| Crystal | Symmetry | Case | experiment | Functional | Remark | Result |
|---|---|---|---|---|---|---|
| LaCuO3 | Pm-3m | at 16 GPa | LaCuO3 (P4/mmm) at ambient pressure: volume 11.59 Å³/atom (diffraction) | PBEsol | - | volume 10 Å³ per atom |
| C32H16O6 | P21/c | at 1 GPa | - | HSE06+D3(BJ) | without LO-TO splitting | highest zone-center phonon frequency 3257 cm⁻¹ |
| C5H2BrI2N | P21/c | - | - | HSE06+D3(BJ) | - | calculated band gap 3.9 eV |
| Al₂V₂FeMn₃ | #69 | - | - | r2SCAN | doubtful | lowest optical phonon at the zone centre (negative if imaginary) 110.0 cm⁻¹ |
| SnCa₂O₄ | #55 | biaxially strained by -1.5% in the (010) plane | unstrained SnCa2O4 (Pbam): volume 13.02 Å³/atom (diffraction) | PBEsol | - | volume 13 Å³ per atom |
| Ag₃SiTe₄ | #31 | - | - | r2SCAN | - | density of states within about 0.4 eV of the Fermi level 0.524 states/eV per atom |
| CuYP₂Se₆ | #163 | - | - | LDA | - | calculated band gap 0.7 eV |
| Cd₂AgY₃ | #164 | - | - | HSE06 | - | calculated band gap 0.0 eV |
| GaCuU | #189 | - | - | LDA | - | net magnetic moment 0.8 μB per atom |
| CoTi | #221 | biaxially strained by +2% in the (110) plane | unstrained CoTi (Pm-3m): band gap 0 eV (a metal, no gap) | BEEF-vdW | - | calculated band gap 0.0 eV |
| Ga₅P₃As₂ | #5 | biaxially strained by -3% in the (010) plane, cell otherwise fixed | - | LDA | - | hole mass (harmonic mean over directions) 0.180 m_e |
| NiPdYBaO₅ | #99 | - | - | LDA (VWN) | - | density of states within about 0.2 eV of the Fermi level 0.289 states/eV per atom |